Task: estimate the HSE06 hybrid DFT result for Ni2LiO4 [No. 74] (remark: the magnetic order is undecided).
Answer: largest atomic moment 0.85 μB, magnetisation 0.18 T and lead of parallel spins over the best other order -1 meV per magnetic atom

Q: What does a Pourbaix diagram (r2SCAN, with tabulated energies of ions and oxides) give for MoHfC2 [No. 160] (pH: 7)?
A: The driving force to decompose in water at pH 7 and 1.23 V is 6.35 eV per atom, the share of its atoms other than O and H that dissolve or leave as gas at pH 7 and 1.23 V is 75 % and the volume of the solids with oxygen that it turns into at pH 7 and 1.23 V, over its own is 0.8.